Computed values

According to PET-OMat-S+D3(BJ) (machine-learned potential), trigonal BeBaSe₂ (#156) has a V/N of 28 Å³ per atom.
According to DFT-PBE, rhombohedral B₂NAs (#160) (remark: doubtful: it includes the strain energy of another functional's geometry) has a formation energy per atom of 0.2 eV/atom.
At the PBE+D3(BJ) level, triclinic ReSSe (#2) ((001) in-plane biaxial strain of +2%) shows a V/N of 19 Å³ per atom.
At the DFT-PBE level, trigonal Fe₃SSe₂ (#156) (at the lattice parameters of Cu₃SSe₂) shows a nearest-neighbor distance averaged over all atoms of 2.308 Å and an average first-shell bond length around the Fe site of 2.369 Å.
At the DFT-PBEsol level, Ti2C (Fd-3m) (+3% biaxial strain in the (001) plane) shows a density of states N(E) averaged over approximately EF ± 0.4 eV of 0.580 states/eV per atom.
At the DFT (LDA) level, rhombohedral ordered AlAs₀.₅Sb₀.₅ (#160) ((11-20) in-plane biaxial strain of +1%) shows an E_strain of 2.111 meV/atom and an average in-plane stress (σxx + σyy)/2 (tensile > 0) of 1.303 GPa.
At the AM05 level, rhombohedral AlLu₂ScO₆ (#146) shows a calculated band-gap energy of 4.7 eV.
At the PBE0 level, cubic La2O3 (Ia-3) shows a calculated direct band gap of 5.802 eV. As measured, La2O3 (C-form, Ia-3) has an optical gap of 5.6 eV (film, onset of strong absorption, UV absorption edge).
At the MACE-MPA-0 (machine-learned potential) level, hexagonal WSbBr (#187) (remark: doubtful: it includes the strain energy of another functional's geometry) shows a formation energy per atom of 0.3 eV/atom.
According to WC, tetragonal ordered AlP₀.₈As₀.₂ (#82) (remark: doubtful: it includes the strain energy of another functional's geometry) has a formation energy per atom of -0.6 eV/atom.
At the PET-MAD-S 1.6 (machine-learned potential) level, tetragonal Li₄BN₂Cl (#123) (remark: without LO-TO splitting) shows a highest optical phonon frequency at Γ of 1711 cm^-1.
At the PBE+U level, MnGe2Cr2O6 (Pnnm) shows a cell parameter a of 5.257 Å, a b lattice parameter of 5.811 Å and a cell parameter along the c axis of 9.250 Å.
According to revPBE, PbSi5C3Ge3 (P3m1) has a calculated band-gap energy of 0.0 eV.
At the DFT-PBEsol level, monoclinic ordered GaP₀.₄As₀.₄Sb₀.₂ (#8) shows a smallest first-neighbour distance of arsenic of 2.442 Å and a distance from As to its farthest first-shell neighbor of 2.467 Å.
According to MACE-MPA-0 (machine-learned potential), rhombohedral Au₄BeS₆ (#166) has a formation energy per atom of 0.0 eV/atom.
According to SCAN, tetragonal Mo₆TaTi (#123) ([100] axis strained by +3%, remaining dimensions unchanged) has a density of states N(E) averaged over approximately EF ± 0.2 eV of 0.564 states/eV per atom.
At the DFT-PBEsol level, monoclinic In₂GeSnO₇ (#8) shows an electron band mass of 0.22 mₑ.
At the rSCAN level, trigonal MoNbTa₂P₄ (#156) shows a density of states N(E) averaged over approximately EF ± 0.2 eV of 0.300 states/eV per atom.
At the DFT-r2SCAN level, rhombohedral B₁₃N₂ (#166) (under 8 GPa pressure) shows a V/N of 7 Å³ per atom. In experiments on B13N2 (R-3m) at ambient pressure, the volume is 7.00 Å³/atom (297 K, diffraction).
According to GW (G₀W₀@PBE), monoclinic ordered Mg₀.₇₅Zn₀.₂₅O (#12) has a calculated direct band gap of 5.538 eV.
According to DFT-PBEsol, VRuO4 (Cmmm) has a V/N of 10 Å³ per atom.
According to LDA+SOC, orthorhombic NiPtZr₂ (#38) has a density of states N(E) averaged over approximately EF ± 0.2 eV of 0.641 states/eV per atom and an avg. Fermi velocity vF of 3.204 10⁵ m/s.
At the r2SCAN+D3(BJ) level, rhombohedral ordered AlP₀.₅As₀.₅ (#160) (uniaxial strain ε = -1% along [1-100]) shows an E_strain of 0.863 meV/atom and a longitudinal stress in uniaxial tension (+) or compression (−) of -1.289 GPa.
According to DFT-PBEsol, monoclinic niobium diantimonide (#12) ((010) in-plane biaxial strain of +1.6%) has a V/N of 23 Å³ per atom. Experiment gives unstrained NbSb2 (C2/m) a volume of 22.35 Å³/atom (diffraction).